Al2NiMo in Fm-3m, +2% biaxial strain in the (001) plane | HSE | cell volume per atom: 14 Å^3/atom
ordered In0.25Ga0.75Te0.75Se0.25 in P3m1, +1.5% biaxial strain in the (0001) plane | DFT-LDA | cell volume per atom: 29 Å^3/atom
Rh2Cr in Immm | HSE (remark: not the ground state; doubtful) | cell volume per atom: 13 Å^3/atom
Hg2CdZn3Se4Te2 in Cm | GGA-PBEsol | cell volume per atom: 27 Å^3/atom
Rb2PtSe2 in Immm | GGA-PBEsol | cell volume per atom: 29 Å^3/atom
SnZr2SSe5 in P3m1 | DFT-LDA | cell volume per atom: 24 Å^3/atom
RuSi in P4/nmm | GGA-PBEsol | cell volume per atom: 13 Å^3/atom
GaCo2Ru in Fm-3m | DFT-LDA | cell volume per atom: 12 Å^3/atom
Cu3BiS2Te2 in Cmm2 | r²SCAN | cell volume per atom: 24 Å^3/atom
TiLuNO2 in I2_12_12_1 | r²SCAN | cell volume per atom: 11 Å^3/atom
Zr2LuN3 in P-3m1 | PET-OMat-S (machine-learned potential) | cell volume per atom: 12 Å^3/atom
chalcopyrite copper aluminum diselenide, -2% biaxial strain in the (100) plane | SevenNet-0 (machine-learned potential) | cell volume per atom: 22 Å^3/atom; vs experimental value: unstrained CuAlSe2 (I-42d): volume = 21.54 Å³/atom (diffraction)
Ga3PSb2 in P3m1 | DFT-LDA | cell volume per atom: 25 Å^3/atom
Na2KAsS4 in I-42m | GGA-PBEsol | cell volume per atom: 26 Å^3/atom
anatase HfO2 in I41/amd, -1% uniaxial strain along [001] | PET-OMAD-S+D3(BJ) (machine-learned potential) | cell volume per atom: 14 Å^3/atom; vs experimental value: unstrained HfO2 (P21/c): volume = 11.53 Å³/atom (diffraction)
VTaHf2C4 in I4/mmm | r²SCAN | cell volume per atom: 11 Å^3/atom
HgZnTe2 in R3m | HSE | cell volume per atom: 32 Å^3/atom
Co3Pt2 in R-3m | HSE | cell volume per atom: 14 Å^3/atom
AuBa2P in R-3m | WC | cell volume per atom: 35 Å^3/atom
CsNdS2 in P63/mmc | SOGGA | cell volume per atom: 29 Å^3/atom
TaRbOBr4 in C2 | r2SCAN+D3(BJ) | cell volume per atom: 28 Å^3/atom
BaPdAs in P-6m2 | r2SCAN+rVV10 | cell volume per atom: 26 Å^3/atom
GeO2 in Ima2, -1% uniaxial strain along [100] | r²SCAN | cell volume per atom: 19 Å^3/atom; vs experimental value: unstrained GeO2 (P42/mnm): volume = 9.20 Å³/atom (diffraction)
AuPS2 in Cm | r2SCAN+D3(BJ) | cell volume per atom: 22 Å^3/atom